First-principles data

Co2NiSn4 [R-3m], on the lattice of Co2AgSn4
functional: BLYP
density of states within about 0.2 eV of the Fermi energy: 0.900 states/eV per atom

Ga5P3Sb2 [R3m]
functional: PET-OMat-S (machine-learned potential)
ΔHf: -0.23 eV/atom

scandium vanadate (ScVO4) [Cmcm]
functional: r2SCAN meta-GGA
remark: without LO-TO splitting
highest Γ-point phonon frequency: 939 cm^-1
lab value: ScVO4 (I41/a): highest zone-centre phonon 826.1 cm⁻¹ (powder, Raman)

potassium chloride (KCl)
functional: DFT (PBEsol)
density ρ: 2.038 g/cm3
average nearest-neighbour interatomic distance: 3.120 Å
unit-cell edge length a: 6.240 Å
mean K-site bond distance (CN = 6): 3.120 Å
lab value: density 1.988 g/cm³ (single crystal, given as specific gravity), a = 6.293 Å (cubic)

ordered Mg0.75Zn0.25O [Cmmm]
functional: MS-B86bl
computed minimum direct band gap: 3.544 eV

Sc6AlGaSi4 [C2/m], +1.6% biaxial strain in the (001) plane, other dimensions held
functional: PET-OMAD-S (machine-learned potential)
remark: without LO-TO splitting
highest Γ-point phonon frequency: 371 cm^-1

CaZrP2O8 [C2/m]
functional: MACE-MPA-0+D3(BJ) (machine-learned potential)
average volume per atom: 13.3 Å³/atom

MgZn4SSe4 [I-4m2], +2% uniaxial strain along [001], other dimensions held
functional: SevenNet-l3i5 (machine-learned potential)
lowest ω_opt(Γ) (< 0 if imaginary): 44.33 cm^-1